Calculated properties

Formula & Symmetry & System & Method & Remark & Calculated band gap [eV] & observed \\
\hline
Sc$_{2}$Se$_{2}$Te & - & isolated sheet & RPBE & - & 1.17 & - \\
H$_{2}$O & P4$_{2}$nm & +1.2% uniaxial strain along [001] & r2SCAN+D3(BJ) & - & 6.37 & unstrained H2O (ice, P63/mmc): optical gap = 7.4 eV (ultraviolet absorption edge) \\
HInO$_{2}$ & Pmn2$_{1}$ & -1.5% uniaxial strain along [001] & PBEsol & - & 1.99 & HInO2 (Pmn21): optical gap = 3.7 eV (at an unstated temperature, by diffuse reflectance, on a powder) \\
Y2Sc5AlN8 & C222 & - & PBEsol & doubtful: the gap is so narrow that the bands may be crossed or inverted & 0.09 & - \\
tetragonal ZrO$_{2}$ & - & - & HSE06 & - & 5.71 & band gap = 5.8 eV (tetragonal) \\
In$_{4}$Se$_{3}$S & P3m1 & - & HSE06 & - & 1.22 & - \\
Cs$_{2}$LiLaI$_{6}$ & Fm-3m & - & PBE0@PBE & doubtful: the result may have an error that comes from the set-up or the analysis & 7.01 & - \\
Mg$_{2}$GeSiO$_{6}$ & R3 & -0.5% biaxial strain in the (0001) plane & PBEsol & - & 4.69 & - \\